crystal & symmetry & system & functional & result & lab value \\
\hline
AlNb$_{4}$ & Fmmm, No. 69 & under uniaxial strain of -0.75% in the [001] direction & DFT (r2SCAN) & lattice constant a 3.414 Å; lattice constant b 4.446 Å; lattice constant c 23.01 Å; density 7.580 g/cm³; mean distance to the nearest neighbour 2.789 Å; shortest distance from Nb to its first shell of neighbours 2.780 Å & - \\
Hf$_{3}$Se$_{9}$TeTi$_{2}$ & P3m1, No. 156 & pressure: 4.5 GPa & rev-vdW-DF2 & lattice constant a 3.593 Å; lattice constant c 29.25 Å; density 7.460 g/cm³; mean distance to the nearest neighbour 2.610 Å; shortest distance from Ti to its first shell of neighbours 2.519 Å; longest distance from Ti to its first shell of neighbours 2.757 Å & - \\
Bi$_{2}$HfO$_{6}$Sr & R3, No. 146 & - & hybrid DFT (HSE06) & lattice constant a 6.005 Å; lattice constant c 15.21 Å; density 8.180 g/cm³; mean distance to the nearest neighbour 2.157 Å & - \\
alpha-Y2Si2O7 & P-1 & -0.5% uniaxial strain along [001] & DFT (r2SCAN) & lattice constant a 6.620 Å; lattice constant b 6.642 Å; lattice constant c 11.97 Å; density 4.381 g/cm³; mean distance to the nearest neighbour 1.732 Å; shortest distance from Y to its first shell of neighbours 2.185 Å & Y2Si2O7 (P-1): a = 6.586, b = 6.629, c = 12.027 Å (X-ray powder diffraction, on the paper's own axes); unstrained Y2Si2O7 (α, P-1): density = 4.18 g/cm³ (theoretical (X-ray) density) \\
Br$_{3}$ClCs$_{2}$Ge & Immm, No. 71 & - & DFT (r2SCAN) & lattice constant a 5.305 Å; lattice constant b 5.500 Å; lattice constant c 18.03 Å; density 3.873 g/cm³; mean distance to the nearest neighbour 3.002 Å & - \\
Ag2CdSiSe2Te2 & Fmm2 & - & hybrid DFT (HSE06) & lattice constant a 8.481 Å; lattice constant b 8.747 Å; lattice constant c 12.39 Å; density 5.560 g/cm³; mean distance to the nearest neighbour 2.502 Å; shortest distance from Se to its first shell of neighbours 2.301 Å & - \\
C$_{7}$Si$_{9}$ & P3m1, No. 156 & - & r2SCAN+rVV10 & lattice constant a 2.819 Å; mean distance to the nearest neighbour 1.885 Å; shortest distance from C to its first shell of neighbours 1.540 Å; longest distance from C to its first shell of neighbours 1.910 Å & - \\
O$_{7}$P$_{4}$Se & P$\bar{1}$, No. 2 & pressure: 8 GPa & rev-vdW-DF2 & lattice constant a 6.042 Å; lattice constant b 6.731 Å; lattice constant c 7.522 Å; density 3.557 g/cm³; mean distance to the nearest neighbour 1.618 Å; shortest distance from O to its first shell of neighbours 1.464 Å & - \\
NiAs-type barium oxide & - & pressure: 4 GPa & hybrid DFT (HSE06) & lattice constant a 3.715 Å; lattice constant c 6.502 Å; density 6.551 g/cm³; mean distance to the nearest neighbour 2.691 Å; shortest distance from Ba to its first shell of neighbours 2.691 Å; longest distance from Ba to its first shell of neighbours 2.691 Å & BaO (rock salt, Fm-3m) at ambient pressure: density = 5.992 g/cm³ (298 K, X-ray density) \\
Ru$_{4}$Si$_{6}$Y & I$\bar{4}$2m, No. 121 & - & DFT (r2SCAN) & lattice constant a 6.325 Å; lattice constant c 8.840 Å; density 6.215 g/cm³; mean distance to the nearest neighbour 2.395 Å & - \\
IrO2 & P42/mnm & - & DFT (r2SCAN) & lattice constant a 4.487 Å; lattice constant c 3.162 Å; density 11.70 g/cm³; mean distance to the nearest neighbour 1.958 Å; shortest distance from Ir to its first shell of neighbours 1.958 Å; longest distance from Ir to its first shell of neighbours 1.994 Å & a = 4.517, c = 3.159 Å (powder, from Ir-Ir distances fitted to Ir L3-edge EXAFS), density = 11.7 g/cm³ (tetragonal, 298 K) \\
Li$_{7}$Pt & Fm$\bar{3}$m, No. 225 & - & DFT (r2SCAN) & lattice constant a 7.913 Å; density 3.266 g/cm³; mean distance to the nearest neighbour 2.798 Å; shortest distance from Li to its first shell of neighbours 2.798 Å; longest distance from Li to its first shell of neighbours 2.798 Å & - \\
HfN & P63/mmc & - & DFT (r2SCAN) & lattice constant a 3.133 Å; lattice constant c 5.415 Å; density 13.89 g/cm³; mean distance to the nearest neighbour 2.259 Å & HfN (fcc, Fm-3m): density = 13.84 g/cm³ (theoretical density) \\
CrB-type niobium monoboride & - & under uniaxial strain of +1% in the [100] direction & DFT (r2SCAN) & lattice constant a 3.329 Å; lattice constant b 8.727 Å; lattice constant c 3.158 Å; density 7.508 g/cm³; mean distance to the nearest neighbour 2.148 Å; shortest distance from Nb to its first shell of neighbours 2.416 Å & NbB (Cmcm): a = 3.296, b = 8.722, c = 3.165 Å (polycrystal, 295 K, powder X-ray diffraction, on the paper's own axes); unstrained NbB (Cmcm): density = 7.5 g/cm³ \\
CoPtNiSi3 & Pmm2 & - & DFT (r2SCAN) & lattice constant a 3.725 Å; lattice constant b 3.796 Å; lattice constant c 5.728 Å; density 8.139 g/cm³; mean distance to the nearest neighbour 2.320 Å; shortest distance from Ni to its first shell of neighbours 2.272 Å & - \\
NiPb$_{2}$Sr & Cmcm, No. 63 & pressure: 1.5 GPa & DFT (r2SCAN) & lattice constant a 4.729 Å; lattice constant b 18.61 Å; lattice constant c 4.725 Å; density 8.959 g/cm³; mean distance to the nearest neighbour 2.801 Å; shortest distance from Sr to its first shell of neighbours 3.515 Å & - \\
C12H10CuN12 & P-1 & +0.75% biaxial strain in the (001) plane & r2SCAN+D3(BJ) & lattice constant a 6.302 Å; lattice constant b 7.152 Å; lattice constant c 9.142 Å; density 1.745 g/cm³; mean distance to the nearest neighbour 1.168 Å; shortest distance from H to its first shell of neighbours 1.009 Å & - \\
Al$_{2}$NP & R3m, No. 160 & - & DFT (r2SCAN) & lattice constant a 3.458 Å; lattice constant c 17.36 Å; density 2.742 g/cm³; mean distance to the nearest neighbour 2.025 Å; shortest distance from P to its first shell of neighbours 2.244 Å; longest distance from P to its first shell of neighbours 2.337 Å & - \\
Cu4ZnCdSi2S4Se4 & P1 & -1% uniaxial strain along [010] & DFT (r2SCAN) & lattice constant a 6.566 Å; lattice constant b 6.565 Å; lattice constant c 7.785 Å; density 4.842 g/cm³; mean distance to the nearest neighbour 2.256 Å; shortest distance from S to its first shell of neighbours 2.136 Å & - \\
Hf$_{4}$SSe$_{9}$Zr & P3m1, No. 156 & - & r2SCAN+D3(BJ) & lattice constant a 3.747 Å; lattice constant c 30.84 Å; density 6.856 g/cm³; mean distance to the nearest neighbour 2.655 Å & - \\
GaInMgO$_{4}$ & R3m, No. 160 & biaxially strained by -1.6% in the (0001) plane & DFT (r2SCAN) & lattice constant a 3.289 Å; lattice constant c 25.66 Å; density 5.653 g/cm³; mean distance to the nearest neighbour 1.975 Å; shortest distance from O to its first shell of neighbours 1.900 Å; longest distance from O to its first shell of neighbours 2.178 Å & - \\
CoIn$_{8}$Sc$_{2}$ & P4/mmm, No. 123 & - & DFT (r2SCAN) & lattice constant a 4.480 Å; lattice constant c 11.82 Å; density 7.474 g/cm³; mean distance to the nearest neighbour 2.929 Å & - \\
Nb3W5 & Im-3m & - & DFT (r2SCAN) & lattice constant a 6.422 Å; density 15.02 g/cm³; mean distance to the nearest neighbour 2.781 Å; shortest distance from W to its first shell of neighbours 2.781 Å; longest distance from W to its first shell of neighbours 2.781 Å & - \\
La3TiAl2O9 & P-3m1 & -1.5% biaxial strain in the (11-20) plane & DFT (r2SCAN) & lattice constant a 5.389 Å; lattice constant c 6.548 Å; density 6.584 g/cm³; mean distance to the nearest neighbour 2.037 Å; shortest distance from Al to its first shell of neighbours 1.853 Å; longest distance from Al to its first shell of neighbours 1.901 Å & - \\